When CoNb4Ta4 (space group I4/mmm, No. 139) is calculated with HSE, the V/N is 17.1 A^3/atom.

We ran PET-MAD-S 1.6 (machine-learned potential) on AlYSi (space group I41md, No. 109) and found that its V/N is 20.5 A^3/atom. Measurements on AlYSi (Cmcm) find a volume of 19.57 Å³/atom (diffraction).

When Pb6S2TeSe3 (space group C2, No. 5) is calculated with GGA-PBEsol, the V/N is 28.2 A^3/atom.

When Bi6Sn3CeLa2 (space group C2/m, No. 12) is calculated with PET-OMat-S (machine-learned potential), the V/N is 30.0 A^3/atom.